Calculated properties

Crystal & Space group & Case & Method & V/N [Å^3/atom] & experimental value \\
\hline
GaN$_{2}$Sc & P4/mmm & external pressure of 6 GPa & SevenNet-0 (machine-learned potential) & 10 & - \\
CsCl-type AlCo & - & - & PBEsol & 11 & - \\
Ba$_{2}$O$_{6}$SnZr & Fm-3m & - & PBEsol & 14 & - \\
Ti & P6/mmm & - & EAM (force field) & 17 & Ti (P63/mmc): volume 17.66 Å³/atom (diffraction) \\